Within HSE06 hybrid DFT, InB₆N₇ (space group #42) is found to have a calculated minimum direct energy gap of 4.626 eV. As measured, BN (hexagonal layered, P63/mmc) has a smallest direct gap of 6.36 eV (film, 300 K, photocurrent excitation spectroscopy). h-boron nitride (space group #194) (2 GPa) was studied in HSE06@PBE, where its calculated minimum direct energy gap equals 4.663 eV.